First-principles data

crystal	symmetry	system	functional	result	measured
Ge2BiSbTe5	Cm, No. 8	-	rev-vdW-DF2	mean atomic volume 32.9 Å³/atom	-
Sn2Si4C5Ge	Pm, No. 6	uniaxially strained by +1.2% along [100]	DFT-r2SCAN	longest Sn bond length in the first coordination shell 2.426 angstrom; ⟨ε⊥⟩ -0.324 %	-
NbZrC2	P4/mmm	-	DFT-PBE	density of states within about 0.2 eV of the Fermi energy 0.318 states/eV per atom; Fermi-surface average of vF 6.607 10⁵ m/s	-
ZnIn2S4 (zinc indium sulfide)	Fd-3m, No. 227	-	HSE06@PBE	computed band-gap energy 2.52 eV	band gap = 2.0 eV (powder, UV-vis absorption edge)